## rutile NiF2 (P42/mnm)
PBE+D3 results
remark: D3 may have made this false
stiffness matrix element C33: 202 GPa
stiffness matrix element C44: 39.9 GPa
stiffness matrix element C66: 91.9 GPa
expt.: C33 220.8 GPa (300 K, ultrasonic pulse superposition), C44 46.5 GPa (300 K, ultrasonic pulse superposition), C66 99.4 GPa (300 K, ultrasonic pulse superposition)

## Gd-211 (BaGd2CuO5)
HSE06+D3 results
unit-cell parameter a: 12.164 angstrom
cell length b: 5.658 angstrom
c-axis length: 7.138 angstrom
expt.: a = 12.321, b = 5.724, c = 7.226 Å (diffraction, on the paper's own axes)

## covellite CuS (P63/mmc)
B3LYP results
remark: the same as without the splitting, since it is a metal in B3LYP
maximum phonon frequency at Γ with the non-analytical term correction: 475 cm⁻¹

## CsMnBr3 (P63/mmc)
optB86b-vdW results
formation enthalpy: -1.3 eV per atom

## Ruddlesden-Popper Sr2TiO4
revPBE results
maximum phonon frequency at Γ with the non-analytical term correction: 665 cm⁻¹

## cubic SrTiO3 (Pm-3m)
HSE06+D3 results
unit-cell parameter a: 3.861 angstrom
expt.: a = 3.905 Å (cubic perovskite, single crystal, XRD)

## weissbergite (TlSbS2)
DFT (r2SCAN) results
theoretical smallest valence-to-conduction band separation at the same k-point: 1.74 eV
expt.: smallest direct gap 1.69 eV (300 K, reflectivity)

## half-Heusler NbFeSb
optB86b-vdW results
effective isotropic shear modulus μ: 82.8 GPa
aggregate Young's modulus: 214 GPa
isotropic Poisson ratio ν: 0.295
stiffness matrix element C11: 325 GPa
stiffness matrix element C12: 99.3 GPa
stiffness matrix element C13: 99.3 GPa

## AlVTe2O8 (P21/c)
HSEsol results
unit-cell parameter a: 7.886 angstrom
cell length b: 4.793 angstrom
c-axis length: 17.469 angstrom
lattice angle β: 112.82 deg
expt.: a = 7.935 Å (298 K, X-ray diffraction, on the paper's own axes)

## cubic NiO, structure optimized with r2SCAN+U
G₀W₀@r2SCAN+U with spin-orbit coupling results
theoretical electronic band gap: 4.4 eV
expt.: band gap 4.2 eV (rocksalt)

## K3Cu3Th2S7 (potassium copper thorium sulfide) (Cmcm)
BEEF-vdW results
formation enthalpy: -1.4 eV per atom

## Ho-Pt compound HoPt3 (Pm-3m)
revPBE results
formation enthalpy: -1.0 eV per atom

## ilmenite CoTiO3
MS2 results
m_spin(Co): 2.48 μ_B
expt.: ordered moment 3.08 μB (ilmenite, for Co, 1.5 K, neutron powder diffraction)

## InBr (indium bromide) (Cmcm)
r2SCANh results
formation enthalpy: -0.8 eV per atom
expt.: formation enthalpy -175.3 kJ/mol (298 K)

## RbC8 (Fddd)
revTPSS results
formation enthalpy: 0.0 eV per atom
expt.: formation enthalpy -47.8 kJ/mol

## Na2WO4 (sodium tungsten oxide) (Fd-3m)
B3LYP results
theoretical smallest valence-to-conduction band separation at the same k-point: 6.98 eV